DFT results

compound & symmetry & system & measured & method & remark & result \\
\hline
NbSSe & #160 & - & - & r2SCAN+D3(BJ) & doubtful & density of states within about 0.2 eV of the Fermi energy 0.910 states/eV per atom \\
Co$_{2}$PtCuAl$_{2}$ & #115 & - & - & EAM (force field) & doubtful: it relaxed to a cell whose proportions differ from the given one's by over 8% & isotropic shear modulus μ (Hill approximation) 38.31 GPa; VRH-averaged elastic modulus E 102.6 GPa; stiffness matrix element C11 163.8 GPa; stiffness matrix element C12 51.69 GPa; stiffness matrix element C13 97.19 GPa; stiffness matrix element C33 142.6 GPa \\
half-Heusler LiMgP & #216 & - & - & revPBE & - & atomic volume 19 Å^3/atom \\
GdScO$_{3}$ & #62 & - & - & PBE & doubtful & electron band mass 4.27 m_0 \\
alpha-KHF$_{2}$ & - & uniaxial [110] strain of +1.5%, laterally clamped & - & PBEsol & - & E$_{strained}$ − E$_{unstrained}$ 0.161 meV per atom; uniaxial stress σ (positive in tension) 0.896 GPa \\
rocksalt SnP & - & - & - & PBE & - & formation enthalpy 0.0 eV/atom \\
NaLaSn$_{2}$O$_{6}$ & #225 & - & - & PBEsol & doubtful & hole eff. mass (directional harmonic avg.) 1.214 m_0 \\
Co$_{4}$GeTi & #187 & - & - & MACE-MPA-0 (machine-learned potential) & - & compression modulus 199 GPa \\
CdHgZnS$_{3}$ & #156 & - & - & r2SCAN & - & lattice parameter a 4.039 Å; unit cell dimension c 20.07 Å; D$_{calc}$ 5.560 g/cm³; avg. NN distance r$_{NN}$ 2.442 Å \\
NbSnS3Se & P3m1 & - & - & PBE+D3(BJ) & - & computed band gap E$_{g}$ 0.0 eV \\
rutile SnO$_{2}$ & - & uniaxially strained by +1.5% along [001] & unstrained SnO2 (P42/mnm): band gap 3.5 eV (approximate) & PBE0@PBE & - & computed band gap E$_{g}$ 3.4 eV \\
K$_{2}$AgLuCl$_{6}$ & #225 & - & - & r2SCAN & - & atomic volume 29 Å^3/atom \\
NbMoSe$_{2}$S$_{2}$ & #187 & - & - & PET-OMAD-S (machine-learned potential) & doubtful: it includes the strain energy of another functional's geometry & energy relative to the P3m1 ordering with 40% unlike pairs 2.389 meV per atom \\
GeTiO$_{4}$ & #65 & at the lattice parameters of GeSiO$_{4}$ & - & PBE & without LO-TO splitting & highest Γ-point phonon frequency 959 cm-1 \\
HfTiN$_{2}$ & #187 & - & - & PBEsol & - & atomic volume 10 Å^3/atom \\
Mn$_{2}$TiSnO$_{6}$ & #146 & - & - & HSE06 & - & magnetic moment per atom 0.0 Bohr magnetons per atom \\
SnF$_{4}$ & #139 & pressure: 2 GPa & - & RPBE+D3 & - & electron band mass 0.56 m_0 \\
BaSrNBr & R3m & - & - & PBEsol & - & lattice parameter a 3.988 Å; unit cell dimension c 22.81 Å; D$_{calc}$ 5.055 g/cm³; avg. NN distance r$_{NN}$ 2.813 Å \\
InAlAsBi & #160 & - & - & SevenNet-l3i5 (machine-learned potential) & without LO-TO splitting & highest Γ-point phonon frequency 286 cm-1 \\
GeTi$_{2}$O$_{6}$ & #21 & - & - & rigid-ion Morse (force field) & - & compression modulus 98 GPa \\
GeSi$_{5}$N$_{8}$ & #6 & uniaxially strained by +0.8% along [100] & - & HSE06@PBE & - & computed minimum direct band gap 5.602 eV \\
Sn & #194 & +0.8% (11$\bar{2}$0) biaxial strain & unstrained Sn (I41/amd): volume 27.05 Å³/atom (diffraction) & GFN1-xTB (tight binding) & - & atomic volume 35 Å^3/atom \\
RuCoPtSi$_{6}$ & #156 & - & - & revPBE & - & computed band gap E$_{g}$ 0.0 eV \\
Ti$_{2}$Co$_{3}$Al$_{3}$ & #115 & -0.75% (001) biaxial strain & - & PBE & - & atomic volume 13 Å^3/atom \\
Co2CuAl3 & C2/m & -2.4% biaxial strain in the (001) plane & - & PBEsol & - & density of states within about 0.2 eV of the Fermi energy 0.619 states/eV per atom; spin polarization around the Fermi energy -24.11 %; maximum local spin moment 0.525 Bohr magnetons \\
Mn$_{2}$CoAgSb$_{2}$ & #160 & uniaxially strained by -1% along [11$\bar{2}$0] & - & vdW-DF-C09 & - & magnetic moment per atom 1.3 Bohr magnetons per atom \\
IrGe & Pnma & +1% biaxial strain in the (001) plane & - & LDA & - & density of states within about 0.2 eV of the Fermi energy 0.551 states/eV per atom \\
BaNi$_{2}$P$_{2}$ & #139 & +2% (001) biaxial strain & - & LDA & - & density of states within about 0.2 eV of the Fermi energy 0.722 states/eV per atom \\
Pb$_{2}$HfZrO$_{6}$ & #123 & - & - & PBEsol & - & atomic volume 14 Å^3/atom \\
Sr$_{3}$VO$_{4}$ & #221 & - & - & revPBE & - & magnetic moment per atom 0.0 Bohr magnetons per atom \\
thiospinel CuIr$_{2}$S$_{4}$ & - & - & - & SevenNet-0 (machine-learned potential) & - & formation enthalpy -0.4 eV/atom \\
zincblende SiGe & - & - & - & PBEsol & - & atomic volume 21 Å^3/atom \\